{"compound": "smithsonite (ZnCO3)", "space_group": "R-3c", "method": "PET-OMat (a learned potential that was trained on PBE), at its own relaxed structure and not DFT's", "ΔHf [eV/atom]": -1.40, "measured": "formation enthalpy -810.7 kJ/mol, or -1.68 eV/atom (298 K)"}
{"compound": "OsGe2", "space_group": "C2/m", "method": "rev-vdW-DF2", "ΔHf [eV/atom]": -0.06}
{"compound": "cubic CaTiO3", "space_group": "Pm-3m", "method": "LAK", "ΔHf [eV/atom]": -3.38, "measured": "CaTiO3 (Pnma): formation enthalpy -1660.6 kJ/mol (298 K)"}
{"compound": "α-MoO3", "method": "HSE06+D3", "remark": "D3 may have made this false", "ΔHf [eV/atom]": -1.78, "measured": "formation enthalpy -745.3 kJ/mol (298 K, Kubaschewski thermochemical tables)"}
{"compound": "LaPO4", "space_group": "P21/c", "method": "rev-vdW-DF2", "ΔHf [eV/atom]": -3.17, "measured": "formation enthalpy -3.3036 eV/atom (monoclinic, 298 K)"}
{"compound": "cubic spinel Ge3N4", "method": "r2SCAN+rVV10", "ΔHf [eV/atom]": -0.15, "measured": "Ge3N4 (phase not stated): formation enthalpy -15.7 kcal/mol (298 K)"}
{"compound": "NaGe3P3", "space_group": "Pmc21", "method": "MS2", "ΔHf [eV/atom]": -0.20}
{"compound": "MoSi2-type Hf2Cu", "method": "vdW-DF2", "ΔHf [eV/atom]": -0.18}
{"compound": "aragonite CaCO3", "method": "r2SCAN0", "ΔHf [eV/atom]": -2.46, "measured": "formation enthalpy -1207.8 kJ/mol (aragonite, single crystal, 298 K)"}
{"compound": "Ga2Sn2S5", "space_group": "Pna21", "method": "vdW-DF3-opt2", "ΔHf [eV/atom]": -0.64}
{"compound": "PbAlO(BO3)", "space_group": "Pnma", "method": "optB88-vdW", "ΔHf [eV/atom]": -2.56}
{"compound": "B20 FeGe", "space_group": "P213", "method": "OFR2", "ΔHf [eV/atom]": -0.03}
{"compound": "monoclinic Cu2SnS3", "method": "optB86b-vdW", "ΔHf [eV/atom]": -0.36, "measured": "formation enthalpy -264 kJ/mol (from its formation enthalpy from sulphides)"}
{"compound": "GdRh2Si2", "space_group": "I4/mmm", "method": "PBE0", "ΔHf [eV/atom]": -1.32}
{"compound": "orthorhombic BiNbO4", "method": "r2SCAN+D4", "ΔHf [eV/atom]": -2.35}
{"compound": "defect chalcopyrite HgIn2Te4", "space_group": "I-4", "method": "PBE", "ΔHf [eV/atom]": -0.30}